Calculated properties

CsRb₃OBr₂ (#71) by HSE -> volume 39.5 Å³/atom
Ti₅Al₂C₂N (#166), substitutional Nb impurity at the Ti site (next to 3 C), 1 out of 20 by HSE -> substitution energy 0.34 eV
Ga₂Al₃N₅ (#119), neutral Ga-site vacancy, periodic cell with 50 atoms by LC-ωPBE (remark: doubtful) -> calculated widest gap near the Fermi level 5.328 eV; vs observed: Ga2Al3N5 (alloy, P63mc): band gap = 5.0 eV (film, 10 K, band-edge photoluminescence peak)
(1 1 0)-oriented CoPdZn₂ surface (#123), 4.1 Å slab by GGA-PBEsol -> work function 4.47 eV
CaRu₂BGe₂ (#123), substitutional Cu impurity at the Ru site, 1 out of 8 by HSE -> density of states within about 0.4 eV of the Fermi level 0.249 states/eV per atom
TaNbInC (#187), neutral C-site vacancy, 32-atom supercell, elemental reference states by PET-OMat-S (machine-learned potential) -> defect formation energy 2.56 eV
Z phase (NbCrN), neutral interstitial N, 24-atom supercell, elemental reference states by MACE-MPA-0 (machine-learned potential) -> defect formation energy -0.55 eV
InGeTe (#166), two-dimensional structure, 2-layer-thick film by r2SCAN+rVV10 -> ionization energy 5.05 eV
(11-20)-oriented In₂Ga₂N₃As surface (#156), 7.1 Å slab by HSE -> calculated band gap 1.05 eV
GdCu₄In (#216), neutral In-site vacancy, periodic cell with 24 atoms by HSE12s -> calculated gap between filled and empty levels 0.000 eV, largest spin moment on one atom 6.961 μB
(0 1 0)-oriented OsBiSe surface (#14), 6.4 Å slab by WC -> ionization energy 4.54 eV
(0 0 1)-oriented TaNb₂Mo₃ surface (#51), 9.6 Å slab by HSE12s+SOC -> work function 3.68 eV
InGa₃N₂As₂ (#160), substitutional P impurity at the N site (next to 3 Ga and 1 In), 1 out of 8 by SCAN+rVV10 (remark: doubtful: it includes the strain energy of another functional's geometry) -> substitution energy -1.11 eV
(1 0 0)-oriented CoPt₂Ni surface (#139), 5.7 Å slab by HSE (remark: doubtful: the cells may be in different spin or electronic states, so their differences needn't come from the stated change) -> net moment 1.06 μB/atom
MnAl6Si2 (P-62m), (10-10) surface, 17.7 Å film by GGA-PBEsol -> surface energy 1.11 J/m2
pyrite-type GeN₂ (#205), substitutional Au impurity at the Ge site, 1 out of 8 by SevenNet-l3i5+D3(BJ) (machine-learned potential) -> substitution energy 2.94 eV
Cs2ZrCl4Br2 (C2/m) by MACE-MPA-0 (machine-learned potential) -> bulk modulus 9 GPa
Y5Zr3N8 (R-3m), Hf substituting for Zr, 1 in 6 by r²SCAN -> lattice constant a 6.712 Å, lattice constant c 16.54 Å, mean distance from the doped site to its 6 nearest neighbours 2.289 Å, change in volume per atom -0.259 %
(1 1 0)-oriented Ti₂ZnAl surface (#123), 9.9 Å slab by GGA-PBEsol -> surface energy 1.91 J/m2
RbMn₃Cr₂S₈ (#12) by GGA-PBEsol -> net moment 0.91 μB/atom
Mg₂ZnO₃, thin film exposing the (001) face, approximately 13 Å thick, {100} in cubic notation, with cadmium replacing the outermost zinc by r²SCAN -> electron affinity 2.34 eV
FeP₄ (iron tetraphosphide), thin film exposing the (110) face, approximately 9 Å thick, with As on the outermost P sites by HSE12 -> calculated smallest direct gap 2.007 eV
(0 0 1)-oriented CaIrP surface (#198), 12.3 Å slab by vdW-DF3-opt2 (remark: doubtful: it includes the strain energy of another functional's geometry) -> surface energy 1.55 J/m2
Hf4Zr3C3N4 (Cm), P substituting for C (site 2 of 3), 1 in 9 by r²SCAN -> substitution energy 1.38 eV